{"compound": "ordered In0.75Al0.25As0.75Sb0.25", "space_group": "Pmm2, No. 25", "method": "PBEsol", "cell length a [Å]": 4.326, "cell parameter along the b axis [Å]": 8.608, "cell length c [Å]": 6.098, "ρ [g/cm³]": 5.250, "avg. NN distance rNN [Å]": 2.574}
{"compound": "CsGaS2-mC16", "system": "under uniaxial strain of -1% in the [010] direction", "expt.": "CsGaS2 (C2/c): a = 7.432, b = 12.22, c = 5.911 Å (powder, X-ray diffraction, on the paper's own axes)", "method": "PBE", "cell length a [Å]": 7.774, "cell parameter along the b axis [Å]": 12.27, "cell length c [Å]": 6.012, "ρ [g/cm³]": 3.357, "avg. NN distance rNN [Å]": 2.668, "minimum first-shell distance around S [Å]": 2.325}
{"compound": "ordered Hf0.5Zr0.5O2", "space_group": "Pmn2_1, No. 31", "method": "r2SCAN", "cell length a [Å]": 3.233, "cell parameter along the b axis [Å]": 9.689, "cell length c [Å]": 4.843, "ρ [g/cm³]": 7.307, "avg. NN distance rNN [Å]": 2.085}
{"compound": "Al2 As5 Ga4 P1", "space_group": "Cm, No. 8", "system": "under biaxial strain of +1.5% in the (100) plane", "method": "PBEsol", "cell length a [Å]": 20.58, "cell parameter along the b axis [Å]": 4.046, "cell length c [Å]": 6.997, "ρ [g/cm³]": 4.474, "avg. NN distance rNN [Å]": 2.435, "minimum first-shell distance around Al [Å]": 2.382}
{"compound": "O14 P4 Ti1 V1", "space_group": "P1, No. 1", "system": "under biaxial strain of +2% in the (001) plane", "method": "PBE", "cell length a [Å]": 4.988, "cell parameter along the b axis [Å]": 7.096, "cell length c [Å]": 7.997, "ρ [g/cm³]": 2.712, "avg. NN distance rNN [Å]": 1.579, "minimum first-shell distance around O [Å]": 1.520}
{"compound": "Bi1 In1 Mn2 O6", "space_group": "R3, No. 146", "method": "PBE+U", "cell length a [Å]": 5.485, "cell length c [Å]": 14.30}
{"compound": "InAl2Sb3", "space_group": "P3m1", "method": "PBEsol", "cell length a [Å]": 4.443, "cell length c [Å]": 10.88, "ρ [g/cm³]": 4.765, "avg. NN distance rNN [Å]": 2.691}
{"compound": "Co2 Hf1 Si2 W1", "space_group": "Pmc2_1, No. 26", "method": "PBE", "cell length a [Å]": 3.685, "cell parameter along the b axis [Å]": 7.052, "cell length c [Å]": 6.206, "ρ [g/cm³]": 11.05, "avg. NN distance rNN [Å]": 2.395}
{"compound": "ordered In1.5Al0.5O3", "space_group": "R3, No. 146", "method": "PBE", "cell length a [Å]": 5.392, "cell length c [Å]": 14.26, "ρ [g/cm³]": 6.485, "avg. NN distance rNN [Å]": 2.017}
{"compound": "ordered Sn0.1Si0.9", "space_group": "I-4m2, No. 119", "method": "PBEsol", "cell length a [Å]": 3.918, "cell length c [Å]": 27.75, "ρ [g/cm³]": 2.896, "avg. NN distance rNN [Å]": 2.383, "minimum first-shell distance around Si [Å]": 2.360, "largest Si–ligand distance in the first coordination shell [Å]": 2.536}
{"compound": "ordered Hf0.5Zr0.5S2", "space_group": "P-4m2, No. 115", "method": "PBEsol", "cell length a [Å]": 4.349, "cell length c [Å]": 6.298, "ρ [g/cm³]": 5.546, "avg. NN distance rNN [Å]": 2.526}
{"compound": "Hf1 Te2", "space_group": "P6_3/mmc, No. 194", "method": "rev-vdW-DF2", "cell length a [Å]": 3.889, "cell length c [Å]": 13.85, "ρ [g/cm³]": 7.939, "avg. NN distance rNN [Å]": 2.902}